Simulation summary

[DFT (r2SCAN)] trigonal PdF3 [P-31c, no. 163]: max. atomic moment = 1.26 μB, magnetization = 0.00 T, energy of the lowest non-ferromagnetic order relative to the ferromagnetic state = -42 meV per magnetic atom; vs experiment: PdF3 (phase not stated): saturation moment per atom 0.225 μB (4.2 K); PdF3 (R-3): ordered moment 1.75 μB (powder, for Pd, neutron diffraction)
[DFT (r2SCAN)] monoclinic K4Ni3O6 [C2/m, no. 12]: max. atomic moment = 0.47 μB, magnetization = 0.11 T, absolute DOS spin polarization at E_F = 100 %, energy of the lowest non-ferromagnetic order relative to the ferromagnetic state = 0.0 meV per magnetic atom
[DFT (PBE)] LiGdS2 [R-3m]: max. atomic moment = 6.88 μB, magnetization = 0.00 T, energy of the lowest non-ferromagnetic order relative to the ferromagnetic state = -5 meV per magnetic atom
[DFT (r2SCAN)] BaVS3 [Cmc21] (remark: the magnetic order is undecided): max. atomic moment = 0.89 μB, magnetization = 0.00 T, energy of the lowest non-ferromagnetic order relative to the ferromagnetic state = -1 meV per magnetic atom
[DFT (r2SCAN)] tetragonal CaO6 [I41/amd, no. 141]: max. atomic moment = 0.31 μB, magnetization = 0.00 T, energy of the lowest non-ferromagnetic order relative to the ferromagnetic state = -4 meV per magnetic atom
[r2SCAN+U] monoclinic MnCrO4 [P21/c, no. 14]: max. atomic moment = 2.66 μB, magnetization = 1.04 T, energy of the lowest non-ferromagnetic order relative to the ferromagnetic state = 2.5 meV per magnetic atom; vs experiment: Mn0.5Cr0.5O2 (alloy, orthorhombically distorted rutile, CaCl2 type, Pnnm): saturation moment per atom 0.107 μB
[DFT (r2SCAN)] monoclinic Fe2Ge3As3 [C2, no. 5]: max. atomic moment = 2.93 μB, magnetization = 0.00 T, energy of the lowest non-ferromagnetic order relative to the ferromagnetic state = -118.4 meV per magnetic atom
[hybrid DFT (HSE06)] rhombohedral CrTaV2O6 [R3, no. 146]: max. atomic moment = 2.43 μB, magnetization = 0.00 T, energy of the lowest non-ferromagnetic order relative to the ferromagnetic state = -112 meV per magnetic atom
[DFT (r2SCAN)] monoclinic AgCaO2 [C2/m, no. 12]: max. atomic moment = 0.41 μB, magnetization = 0.00 T, energy of the lowest non-ferromagnetic order relative to the ferromagnetic state = -13 meV per magnetic atom
[DFT (PBE)] Rb3MnO4 [Cmc21]: max. atomic moment = 1.38 μB, magnetization = 0.00 T, energy of the lowest non-ferromagnetic order relative to the ferromagnetic state = -2 meV per magnetic atom
[DFT (r2SCAN)] monoclinic CaFeF5 [C2/c, no. 15]: max. atomic moment = 3.98 μB, magnetization = 0.00 T, energy of the lowest non-ferromagnetic order relative to the ferromagnetic state = -51.7 meV per magnetic atom
[DFT (r2SCAN)] CrO2 [C2/m]: max. atomic moment = 1.87 μB, magnetization = 0.80 T, absolute DOS spin polarization at E_F = 100 %, energy of the lowest non-ferromagnetic order relative to the ferromagnetic state = 20 meV per magnetic atom; vs experiment: CrO2 (P42/mnm): saturation magnetisation 0.647 T (298 K)
[DFT (r2SCAN)] orthorhombic CaCuO2 [Cmmm, no. 65]: max. atomic moment = 0.51 μB, magnetization = 0.00 T, energy of the lowest non-ferromagnetic order relative to the ferromagnetic state = -108 meV per magnetic atom; vs experiment: CaCuO2 (P4/mmm): ordered moment 0.51 μB (for Cu)
[DFT (r2SCAN)] hexagonal LaFeZn4 [P63/mmc, no. 194]: max. atomic moment = 2.87 μB, magnetization = 0.00 T, absolute DOS spin polarization at E_F = 0.0 %, energy of the lowest non-ferromagnetic order relative to the ferromagnetic state = -7 meV per magnetic atom
[DFT (r2SCAN)] orthorhombic ScCoBe [Cmcm, no. 63]: max. atomic moment = 1.37 μB, magnetization = 0.30 T, absolute DOS spin polarization at E_F = 2 %, energy of the lowest non-ferromagnetic order relative to the ferromagnetic state = 20 meV per magnetic atom
[DFT (r2SCAN)] KLaCo4As4 [P4/mmm] (remark: the magnetic order is undecided): max. atomic moment = 0.95 μB, magnetization = 0.00 T, absolute DOS spin polarization at E_F = 0.0 %, energy of the lowest non-ferromagnetic order relative to the ferromagnetic state = -1 meV per magnetic atom
[DFT (r2SCAN)] tetragonal PaMnSi3 [I4mm, no. 107] (remark: the magnetic order is undecided): max. atomic moment = 0.35 μB, magnetization = 0.00 T, absolute DOS spin polarization at E_F = 0.0 %, energy of the lowest non-ferromagnetic order relative to the ferromagnetic state = -2 meV per magnetic atom
[r2SCAN+U+rVV10] trigonal LiFeMoI6 [P312, no. 149]: max. atomic moment = 3.64 μB, magnetization = 0.00 T, energy of the lowest non-ferromagnetic order relative to the ferromagnetic state = -7 meV per magnetic atom
[r2SCAN+U] MnB2O4 [I-4]: max. atomic moment = 4.18 μB, magnetization = 0.00 T, energy of the lowest non-ferromagnetic order relative to the ferromagnetic state = -14 meV per magnetic atom
[DFT (r2SCAN)] tetragonal Mn2PdPt [I4/mmm, no. 139]: max. atomic moment = 4.08 μB, magnetization = 0.00 T, absolute DOS spin polarization at E_F = 0.0 %, energy of the lowest non-ferromagnetic order relative to the ferromagnetic state = -168 meV per magnetic atom; vs experiment: Mn2PdPt (alloy, P4/mmm): ordered moment 4.09 μB (for Mn, 296 K, neutron powder diffraction)
[DFT (r2SCAN)] monoclinic LuMnFeO4 [P21/m, no. 11]: max. atomic moment = 3.87 μB, magnetization = 0.00 T, energy of the lowest non-ferromagnetic order relative to the ferromagnetic state = -217 meV per magnetic atom
[DFT (r2SCAN)] tetragonal TiNi4P2 [P42/mnm, no. 136]: max. atomic moment = 0.29 μB, magnetization = 0.10 T, absolute DOS spin polarization at E_F = 0.0 %
[hybrid DFT (HSE06)] LiLa2RuO6 [P21/c]: max. atomic moment = 1.62 μB, magnetization = 0.00 T; vs experiment: ordered moment 2.2 μB (for Ru, give or take 0.2, by neutron diffraction)
[DFT (r2SCAN)] Mn2Ni4InSn [P4/mmm]: max. atomic moment = 3.86 μB, magnetization = 0.97 T, absolute DOS spin polarization at E_F = 36 %, energy of the lowest non-ferromagnetic order relative to the ferromagnetic state = 67 meV per magnetic atom
[DFT (r2SCAN)] orthorhombic CoPd2 [Immm, no. 71]: max. atomic moment = 2.28 μB, magnetization = 0.77 T, absolute DOS spin polarization at E_F = 59 %, energy of the lowest non-ferromagnetic order relative to the ferromagnetic state = 71 meV per magnetic atom
[DFT (PBE)] cubic UTc2Sn [Fm-3m, no. 225]: max. atomic moment = 0.87 μB, magnetization = 0.10 T, absolute DOS spin polarization at E_F = 62 %, energy of the lowest non-ferromagnetic order relative to the ferromagnetic state = 0.0 meV per magnetic atom
[DFT (r2SCAN)] K2ZnPdF6 [Fm-3m]: max. atomic moment = 1.39 μB, magnetization = 0.00 T, energy of the lowest non-ferromagnetic order relative to the ferromagnetic state = -25 meV per magnetic atom
[r2SCAN+rVV10] rhombohedral Lu2OsCl2 [R-3m, no. 166]: max. atomic moment = 0.10 μB, magnetization = 0.07 T, absolute DOS spin polarization at E_F = 14 %, energy of the lowest non-ferromagnetic order relative to the ferromagnetic state = 10 meV per magnetic atom
[r2SCAN+U] trigonal KMgCr2F9 [P3m1, no. 156]: max. atomic moment = 2.40 μB, magnetization = 0.00 T, energy of the lowest non-ferromagnetic order relative to the ferromagnetic state = -22 meV per magnetic atom
[r2SCAN+U] monoclinic Sr2Ca2Fe4O11 [C2, no. 5]: max. atomic moment = 3.79 μB, magnetization = 0.00 T, energy of the lowest non-ferromagnetic order relative to the ferromagnetic state = -68 meV per magnetic atom
[DFT (PBE)] cubic MnS3 [Im-3, no. 204]: max. atomic moment = 0.50 μB, magnetization = 0.09 T, absolute DOS spin polarization at E_F = 66 %, energy of the lowest non-ferromagnetic order relative to the ferromagnetic state = 17 meV per magnetic atom
[DFT (PBE)] tetragonal KRh4O8 [I4/m, no. 87]: max. atomic moment = 0.26 μB, magnetization = 0.15 T, absolute DOS spin polarization at E_F = 45 %, energy of the lowest non-ferromagnetic order relative to the ferromagnetic state = 0.0 meV per magnetic atom